Crystal; Space group; System; Functional; Remark; Result; experiment
tantalum nickel silicide (TaNiSi2); P4/mmm, no. 123; -; PBEsol; -; electronic density of states near the Fermi level (within about 0.2 eV) 0.622 states/eV per atom; -
LiSbO3; R-3; -1.5% biaxial strain in the (11-20) plane; PBE; -; "elastic strain energy 2.385 meV per atom; mean in-plane stress σ_∥ (positive = tensile) -1.971 GPa"; -
SnSi2Ge3; I-4m2, no. 119; (001) plane strained biaxially by +2%; PBE; -; volume per atom 25.0 Å³ per atom; -
GeSi2C2Sn; P3m1; -; PBEsol; -; formation enthalpy 0.39 eV per atom; -
silicon; C2/m, no. 12; under uniaxial strain of +1.2% in the [100] direction; PBEsol; -; "longest Si–X distance (X = first-shell neighbor) 2.417 Å; mean strain normal to the load axis -0.263 %"; -
MoO2; -; sheet; PBE; -; conduction band minimum below the vacuum level 5.78 eV; -
Gd-Y-Bi compound GdYBi2; R-3m, no. 166; -; PBE; -; total magnetic moment per atom 1.74 μB/atom; -
InGa5P3As3; P3m1, no. 156; pressurized to 4.5 GPa; PBEsol; -; harmonic mean of the directional hole effective masses 0.145 m₀; -
Si3CGe2; P3m1, no. 156; -; PBEsol; -; volume per atom 17.3 Å³ per atom; -
potassium magnesium arsenide (KMgAs); P4/nmm, no. 129; -; RPBE; -; volume per atom 28.8 Å³ per atom; -
magnesium cadmium telluride (MgCd5Te6); P3m1, no. 156; -; r2SCAN; -; volume per atom 35.0 Å³ per atom; -
molybdenum rhenium telluride (MoReTe4); -; freestanding sheet; PBEsol; doubtful: it includes the strain energy of another functional's geometry; formation enthalpy -0.04 eV per atom; -
trigonal GST-147; -; (0001) plane strained biaxially by +1%; LDA; -; theoretical band gap 0.00 eV; GeSb4Te7 (amorphous): optical gap 0.5 eV (film, optical transmission)
Ga5AlN3Sb3; Pm; -; MACE-MPA-0 (machine-learned potential); -; formation enthalpy -0.12 eV per atom; -
SnSTe; F-43m, no. 216; -; PW91; -; volume per atom 29.7 Å³ per atom; -
ordered RbIn0.5Ga0.5Se2; I-42m, no. 121; -; MACE-MPA-0 (machine-learned potential); -; "G_Hill 10.30 GPa; VRH Young's modulus 26.03 GPa; C11 30.38 GPa; C12 10.81 GPa; C13 3.92 GPa; C33 74.94 GPa"; -
platinum zirconium titanium sulfide (PtZrTiS6); -; freestanding sheet, +1.5% in-plane biaxial strain; RPBE; -; harmonic mean of the directional hole effective masses 0.446 m₀; -
platinum iridium nickel silicide (PtIrNi2Si4); Pm, no. 6; -; MACE-MPA-0 (machine-learned potential); -; lowest Γ-point phonon frequency excluding acoustic modes (imaginary reported as negative) 88.69 cm⁻¹; -
niobium pentoxide; Pmmn, no. 59; -; PBE; -; formation enthalpy -2.70 eV per atom; Nb2O5 (phase not stated): formation enthalpy -1905.8 kJ/mol
iridium platinum nickel silicide (Ir2PtNiSi4); Amm2, no. 38; (010) plane strained biaxially by -2.4%; PBEsol; -; volume per atom 13.1 Å³ per atom; -
cubic barium zirconate; Pm-3m, no. 221; in the PbZrO3 lattice; HSE06; -; theoretical direct band gap 4.887 eV; unstrained BaZrO3 (cubic perovskite, Pm-3m): smallest direct gap 4.89 eV (UV-visible transmittance)
lanthanum yttrium aluminum oxide (LaYAl2O6); Imm2, no. 44; -; PBEsol; -; effective mass of electrons 0.77 m₀; -
Na2MgZnAs2; P-4m2; -2% biaxial strain in the (001) plane; LDA; without LO-TO splitting; highest phonon wavenumber at q = 0 (without LO–TO splitting) 334 cm⁻¹; -
zirconium tin nitride (Zr3Sn3N8); Imm2, no. 44; -; PBE; -; effective mass of electrons 0.22 m₀; -
alpha-potassium borohydride; F-43m, no. 216; under uniaxial strain of -2% in the [110] direction; r2SCAN; -; "harmonic mean of the directional hole effective masses 1.536 m₀; elastic strain energy 0.445 meV per atom; uniaxial stress (tension positive) -0.499 GPa"; -
Au-Cu-Sn compound AuCu3Sn4; P2/m, no. 10; (001) plane strained biaxially by +1.6%; SevenNet-0 (machine-learned potential); -; volume per atom 20.6 Å³ per atom; -
FeVO4; Cmmm; at 15 GPa; PBEsol; -; "unit cell dimension a 6.170 Å; b 6.194 Å; c-axis length 2.723 Å; density 5.450 g/cm^3; average nearest-neighbor distance ⟨d_NN⟩ 1.839 Å; average distance from the Fe site to its 6 nearest neighbors 1.836 Å"; FeVO4 (P-1) at ambient pressure: density 3.6 g/cm³
cuprite cuprous oxide; -; -; PBE; -; volume per atom 13.2 Å³ per atom; volume 12.96 Å³/atom (diffraction)
In4NAs3; Pmm2, no. 25; -; LDA; -; electronic density of states near the Fermi level (within about 0.2 eV) 0.052 states/eV per atom; -
YLuScAlO6; R3, no. 146; -; LDA; doubtful: it includes the strain energy of another functional's geometry; formation enthalpy -3.67 eV per atom; -
ordered Mg0.5Zn0.5CuO2; Pmmm, no. 47; -; MACE-MPA-0 (machine-learned potential); -; formation enthalpy -1.35 eV per atom; -
beryllium chromium nitride (BeCrN2); P63/mmc, no. 194; -; MACE-MPA-0 (machine-learned potential); -; "C44 70.00 GPa; Poisson's ratio ν_H in the Hill approximation 0.342; polycrystalline longitudinal sound velocity 8.980 km/s; v_t (polycrystal) 4.400 km/s; θ_D^el 759.2 K"; -